Simulation summary

Task: estimate the PBE result for orthorhombic lead hafnium tin oxide Pb$_2$HfSnO$_6$ (Amm2).
Answer: cell length a 4.162 Å, unit-cell edge length b 8.277 Å and unit cell dimension c 8.346 Å

Experiment gives VO2 (P42/mnm) a = 4.55, c = 2.86 Å (rutile R, high-temperature phase).
Task: estimate the PBEsol result for rutile vanadium(IV) oxide.
Answer: cell length a 4.537 Å and unit cell dimension c 2.806 Å

Experimentally, LiOH (P4/nmm) has a = 3.56, c = 4.34 Å (tetragonal).
Q: What does r2SCAN+D3(BJ) give for tetragonal LiOH (anhydrous lithium hydroxide) (P4/nmm)?
A: The cell length a is 3.486 Å and the unit cell dimension c is 4.116 Å.

Task: estimate the r2SCAN result for TiNb3Mo2C3 (P3m1).
Answer: cell length a 3.091 Å and unit cell dimension c 14.51 Å

Task: estimate the r2SCAN result for a Se-on-Sb substitution (Se$_\text{Sb}$) (site 2 of 6) in rhombohedral Ga$_7$AsSb$_6$ (R3m) (x_Se = 16.7%).
Answer: cell length a 4.316 Å, unit cell dimension c 72.02 Å, ⟨d⟩ from the doped site to its 4 NNs 2.562 Å and relative variation of the volume per atom -1.111 %

Experiment gives PbCl2 (Pnma) a = 7.605 Å (compiled crystal data, on the paper's own axes) and a density of 5.85 g/cm³ (cotunnite).
Q: What does PBEsol give for orthorhombic plumbous chloride?
A: The cell length a is 7.539 Å, the unit-cell edge length b is 4.482 Å, the unit cell dimension c is 9.065 Å, the ρ is 6.030 g cm⁻³, the mean nearest-neighbor separation is 2.846 Å and the shortest nearest-neighbor distance is 2.828 Å.

Task: estimate the PBE result for orthorhombic intermetallic ScTa$_2$V (Pmm2).
Answer: cell length a 3.370 Å, unit-cell edge length b 4.538 Å and unit cell dimension c 4.768 Å

In the lab, BiSBr (Pnma) shows a = 8.02, b = 4.01, c = 9.7 Å (diffraction, on the paper's own axes).
Q: What does PBE+D3(BJ) give for demicheleite-(Br) (bismuth thiobromide)?
A: The cell length a is 8.154 Å, the unit-cell edge length b is 4.054 Å and the unit cell dimension c is 9.730 Å.